Computed values

We ran MS-B86bl on 3R-TaSe<sub>2</sub> (No. 160) (at 4 GPa) and found that its calculated band gap E<sub>g</sub> is 0.00 eV. As measured, TaSe2 (R3m) at ambient pressure has a band gap of 0 eV (a metal, no gap).
We ran HSE06 on Ba<sub>2</sub>SbSnAs (No. 11) and found that its calculated band gap E<sub>g</sub> is 0.25 eV.
We ran r2SCAN+rVV10 on Pt<sub>4</sub>Y<sub>3</sub>As<sub>4</sub> (No. 71) (in the Y<sub>3</sub>Ni<sub>4</sub>As<sub>4</sub> lattice) and found that its calculated band gap E<sub>g</sub> is 0.00 eV.
We ran r2SCAN on HgSe (R3m) and found that its calculated band gap E<sub>g</sub> is 0.00 eV. Measurements on HgSe (F-43m) find a band gap of 0.0 eV (zero-gap material).
We ran HSEsol on ZnHg<sub>2</sub>Cd<sub>3</sub>Se<sub>6</sub> (No. 156) (in the Cd<sub>3</sub>Hg<sub>2</sub>ZnS<sub>6</sub> lattice) and found that its calculated band gap E<sub>g</sub> is 0.88 eV.
When C<sub>2</sub>H<sub>16</sub>Ga<sub>9</sub>N (No. 4) is calculated with LDA, the calculated band gap E<sub>g</sub> is 1.80 eV.
We ran vdW-DF-C09 on P (No. 136) and found that its calculated band gap E<sub>g</sub> is 0.00 eV. When P (black phosphorus (orthorhombic), Cmce) is measured, the band gap is 0.33 eV (4.4 K, scanning tunneling spectroscopy).
We ran PBEsol on Hf3ScSb2 (P-4m2) and found that its calculated band gap E<sub>g</sub> is 0.00 eV.
We ran PBEsol on Ni<sub>2</sub>PdPtFe<sub>6</sub> (No. 99) (ε<sub>biax</sub> = -4.5% in the (001) plane) and found that its calculated band gap E<sub>g</sub> is 0.00 eV.
When Al<sub>5</sub>InP<sub>6</sub> (No. 21) (ε<sub>biax</sub> = -2.25% in the (001) plane) is calculated with LDA, the calculated band gap E<sub>g</sub> is 1.35 eV.
We ran HSE12s on Sn2ZrS4Te2 (P-3m1) and found that its calculated band gap E<sub>g</sub> is 0.00 eV.
When GaCs<sub>2</sub>H<sub>4</sub>F (No. 123) (in the Cs<sub>2</sub>AlH<sub>4</sub>F lattice) is calculated with vdW-DF3-opt1, the calculated band gap E<sub>g</sub> is 0.84 eV.
When Zr3TaGa2 (P-3m1) is calculated with TPSS, the calculated band gap E<sub>g</sub> is 0.00 eV.
When NaN3 (R-3m) is calculated with PBEsol, the calculated band gap E<sub>g</sub> is 4.00 eV.
We ran WC on Al<sub>3</sub>CoRh<sub>2</sub> (No. 123) and found that its calculated band gap E<sub>g</sub> is 0.00 eV.
When HgZn<sub>5</sub>Se<sub>3</sub>Te<sub>3</sub> (No. 156) (at 1 GPa) is calculated with HSE06, the calculated band gap E<sub>g</sub> is 1.27 eV.
When FeNi5As (P4/mmm) (at 7.5 GPa) is calculated with LAK, the calculated band gap E<sub>g</sub> is 0.00 eV.
We ran LDA (VWN) on D022 TaPd3 (I4/mmm) and found that its calculated band gap E<sub>g</sub> is 0.00 eV.
We ran TM on CuCoRu<sub>2</sub>W<sub>4</sub> (No. 38) and found that its calculated band gap E<sub>g</sub> is 0.00 eV.
When ZrHf<sub>2</sub>Se<sub>4</sub>Te<sub>2</sub> (No. 164) ((0001) in-plane biaxial strain of +1.5%, no out-of-plane cell relaxation) is calculated with HSE03 (remark: doubtful: the smearing may have much effect on the result), the calculated band gap E<sub>g</sub> is 0.19 eV.
When NiPd<sub>2</sub>RuSi<sub>4</sub> (No. 6) (uniaxial [010] strain of -0.5%) is calculated with HSE06, the calculated band gap E<sub>g</sub> is 0.00 eV.
We ran rev-vdW-DF2 on HfVSn2S8 (P3m1) (+1% biaxial strain in the (0001) plane, other dimensions held) and found that its calculated band gap E<sub>g</sub> is 0.00 eV.
When C<sub>6</sub>H<sub>9</sub>FO<sub>4</sub> (No. 19) (at 4 GPa) is calculated with HSE06+D3(BJ) (remark: doubtful: the cell isn't fully relaxed), the calculated band gap E<sub>g</sub> is 5.95 eV.
When VNbLi<sub>2</sub>S<sub>4</sub> (No. 187) is calculated with r2SCAN0, the calculated band gap E<sub>g</sub> is 1.32 eV.